Calculated properties

| compound | space group | system | functional | computed bandgap [eV] | experiment |
|---|---|---|---|---|---|
| InBr (indium monobromide) | Cmcm | (010) face, 18.1 Å film | PBEsol | 0.92 | InBr (Cmcm): band gap 2.13 eV (an indirect exciton gap, at 2 K, by wavelength-modulated absorption, on a single crystal) |
| C1 Hf1 Si1 Ti1 | Pmn21 | (100) face, 7.6 Å film | PBE | 0.00 | - |
| Al2 As1 In1 P2 | Imm2 | (100) face, 6.0 Å film | PBE0@PBE | 1.80 | - |
| InGaAl4N6 (indium gallium aluminum nitride) | Cm | - | revPBE+D3(BJ) | 2.18 | - |
| O6 S2 Ti3 Zr1 | C2/m | - | r²SCAN0 | 1.98 | - |
| baddeleyite titanium(IV) oxide | - | (100) face, 9.4 Å film | PBE | 2.33 | bulk TiO2 (phase not stated): band gap 3.2 eV (pure) |
| MgCd2O3 (magnesium cadmium oxide) | P-3m1 | - | PBE0@PBE | 2.51 | - |
| 3C-carborundum | F-43m | - | HSE06@PBE | 2.28 | band gap 2.3 eV (β, sphalerite, 298 K) |